Simulation summary

r2SCAN meta-GGA gives tetragonal ordered Ba₀.₅Sr₀.₅Cl₂ (space group No. 129) ((2,2) superlattice) a formation energy of -2.88 eV/atom.
HSE06 hybrid DFT predicts that trigonal Pb₂HgSSe₂ (space group No. 156) (remark: doubtful) has a hole mass (harmonic mean over directions) of 0.611 m_e.
DFT (PBEsol) predicts that tetragonal Ba₂GaO₃Cl (space group No. 129) has an elastic Debye temperature of 322.1 K.
MS0 predicts that Cu2InGaTe4 (space group I-4) has a computed band gap of 0.35 eV. Experiment gives Cu2InGaTe4 (alloy, I-42d) a band gap of 1.27 eV (film, optical absorption).
DFT (PBEsol) gives rock-salt TaC (space group Fm-3m) (+0.75% shear strain between [001] and [110]) a density of states within about 0.2 eV of the Fermi level of 0.310 states/eV per atom, a mean Fermi velocity of 9.550 10⁵ m/s, a Drude plasma energy (mean over directions) of 8.312 eV, a resistivity times mean free path, ρλ (mean over directions) of 6.929 10⁻¹⁶ Ω m², an energy relative to the unstrained cell of 0.379 meV/atom and a shear stress of 1.483 GPa. Experiment gives unstrained TaC (Fm-3m) a plasma energy of 7.9 eV (fit to optical phase data).
AM05 gives delafossite PdCoO2 (space group R-3m) a density of states within about 0.2 eV of the Fermi level of 0.204 states/eV per atom and a mean Fermi velocity of 4.209 10⁵ m/s.
rev-vdW-DF2 predicts that orthorhombic AgInSn (space group No. 26) has a density of states within about 0.4 eV of the Fermi level of 0.404 states/eV per atom.
DFT (PBEsol) gives RhPdZnAl (space group P4mm) (at 6 GPa) (remark: without LO-TO splitting) a highest zone-center phonon of 348 cm-1.